We ran PW91 on Heusler TiCo2Mn and found that its calculated bandgap is 0.00 eV.

When a fluorine substitutional on oxygen (3-fold site) in NaLiNb2O6 in No. 146 (1 in 24) is calculated with PBEsol (remark: doubtful), the substitution energy E_sub is 0.01 eV.

We ran r2SCAN on β-mercury sulfide(110) surface (4.2 Å film) and found that its surface energy is 0.18 J/m2.

In the lab, SrHfO3 (Pnma) shows a band gap of 6.1 eV (film, spectroscopic ellipsometry). When the (001) surface of SrHfO3 in Pnma (11.5 Å film) is calculated with PBE, the calculated bandgap is 3.81 eV.